Calculated properties

Q: What does DFT (PBEsol) give for BiAu$_{3}$Se$_{4}$ (C2/m)?
A: The calculated band gap is 0.00 eV.

Q: What does r2SCAN meta-GGA give for UAsSb (P4/nmm)?
A: The calculated band gap is 0.00 eV.

Task: estimate the HSEsol result for PdTa$_{2}$S$_{6}$ (C2/m) (+3% biaxial strain in the (100) plane).
Answer: calculated band gap 0.51 eV
When PdTa2S6 (C2/m) is measured, the band gap is 0.82 eV (nanostructure, 3 layers).

Q: What does DD-r²SCANH give for Ba2BO3Br (P321)?
A: The calculated band gap is 5.68 eV.